First-principles data

Co2Pt3PdNi2 (space group Pmm2, #25) / GGA-PBE / magnetic moment 0.9 μB per atom
Hf3NbC4 (space group Pm-3m, #221), at 8 GPa / GGA-PBEsol / volume 12 Å³ per atom
Cs3Bi2Br9 perovskite, +1.5% uniaxial strain along [1-100] / GGA-PBEsol / volume 38 Å³ per atom; vs experiment: unstrained Cs3Bi2Br9 (P-3m1): volume = 38.79 Å³/atom (diffraction)
In4Sb3As (space group P-43m, #215) / GGA-PBE / volume 35 Å³ per atom